Simulation summary

With GGA-PBE, we obtain for HfTaMoC<sub>3</sub> [C2/c] (uniaxially strained by +1% along [010]) a mean atomic volume of 11 Å^3/atom.
In experiments on unstrained AlPO4 (P3221), the volume is 12.88 Å³/atom (298 K, diffraction). Calculations on AlPO4 [P21] (+1.5% biaxial strain in the (010) plane) with GGA-PBE yield a mean atomic volume of 17 Å^3/atom.
Calculations on WMoS4 [P-6m2] (-2% biaxial strain in the (0001) plane) with PBE+D3(BJ) yield a mean atomic volume of 17 Å^3/atom.
Calculations on CsSc<sub>2</sub>P<sub>2</sub> [I4/mmm] with GGA-PBEsol yield a mean atomic volume of 29 Å^3/atom.